First-principles data

HfZrFe₂Al₂ (P6̄2m) / PBEsol / atomic volume: 15.2 Å3/atom
Na₂HgO₂ (I4/mmm), biaxially strained by +0.8% in the (001) plane / PBE / electron effective mass m*: 0.55 m0
zirconium silicate (Pmmm) / HSE06@PBE / calculated smallest direct gap: 3.419 eV
HfTiNb₂N₄ (P2/m), biaxially strained by -0.75% in the (001) plane / PBEsol / density of states within about 0.2 eV of the Fermi energy: 0.400 states/eV per atom / E_strained − E_unstrained: 1.888 meV per atom / average of the two in-plane principal stresses (tension taken as positive): -3.719 GPa
Al₂ScInN₄ (I4̄m2) / r²SCAN (remark: doubtful) / hole conductivity effective mass (directional harmonic mean): 0.596 m0
Ga₂AlAs₃ (P4̄m2), biaxially strained by +1.5% in the (110) plane / GFN1-xTB (tight binding) / E_strained − E_unstrained: 2.581 meV per atom / average of the two in-plane principal stresses (tension taken as positive): 1.125 GPa
In₈P₃As₅ (Pm), 46% unlike-species pairs, Pm ordering / r²SCAN / calculated energy gap: 0.38 eV
tsumgallite (HGaO₂) / PBE (remark: doubtful) / hole conductivity effective mass (directional harmonic mean): 2.758 m0
Co₃PtSi₄ (R3) / SCAN / density of states within about 0.2 eV of the Fermi energy: 0.425 states/eV per atom
B2NP (R3m), +2.4% uniaxial strain along [0001] / PBEsol (remark: without LO-TO splitting) / top zone-centre optical mode: 928 1/cm
C15 LaNi₂ / PBE / atomic volume: 16.7 Å3/atom; vs experimental value: volume 16.80 Å³/atom (diffraction)
CdMn₄S₅ (R3̄m), +1.5% (0001) biaxial strain, out-of-plane dimension fixed / PBEsol / mean distance to the closest neighbouring atom: 2.527 Å / minimum first-shell distance around Mn: 2.493 Å / first-shell Mn bond distance (max.): 2.528 Å
CaAgAs (P6̄2m), biaxially strained by -0.8% in the (0001) plane / PBE (remark: without LO-TO splitting) / top zone-centre optical mode: 230 1/cm
Na₄AgCl₅ (Immm), uniaxial strain ε = -1.5% along [010] / HSE06@PBE / calculated smallest direct gap: 4.609 eV
perovskite CaPdH₃ / PBEsol / density of states within about 0.2 eV of the Fermi energy: 0.138 states/eV per atom
Zr₂VRu₃Si₃ (Amm2), uniaxial strain ε = -3% along [100] / PET-OMat-S (machine-learned potential) / E_strained − E_unstrained: 7.020 meV per atom / σ (uniaxial, tension positive): -4.630 GPa
titanium orthosilicate (Ima2), 3 GPa / r²SCAN (remark: doubtful) / electron effective mass m*: 6.62 m0
IrNiGe (Pmn2₁) / PET-OMat-S (machine-learned potential) (remark: without LO-TO splitting) / top zone-centre optical mode: 258 1/cm
Mg₃Y₂As₄ (P4̄3m) / PBE / unit-cell edge length a: 6.417 Å / calculated density: 3.460 g/cm^3 / mean distance to the closest neighbouring atom: 2.748 Å / minimum first-shell distance around Y: 2.724 Å / first-shell Y bond distance (max.): 2.833 Å
NiPd₂In (F4̄3m), 6 GPa / PBEsol / unit-cell edge length a: 6.112 Å / calculated density: 11.24 g/cm^3 / mean distance to the closest neighbouring atom: 2.647 Å / minimum first-shell distance around Pd: 2.647 Å / first-shell Pd bond distance (max.): 2.647 Å / (V − V_0)/V_0: -3.170 %
ZrTa₃Si₄ (Pmm2) / PBE / atomic volume: 16.6 Å3/atom
B1 magnesium selenide / HSE06+D3(BJ) / calculated energy gap: 2.70 eV; vs experimental value: MgSe (zinc blende, F-43m): band gap 4.05 eV (300 K)
Nb₂Ni₃Ag (R3̄m) / PBE / density of states within about 0.2 eV of the Fermi energy: 1.401 states/eV per atom / spin polarization P close to the Fermi level: -7.64 % / maximum local spin moment: 0.393 μB
CdZnSi₂O₆ (R3) / SevenNet-l3i5 (machine-learned potential) / formation enthalpy: -2.04 eV atom⁻¹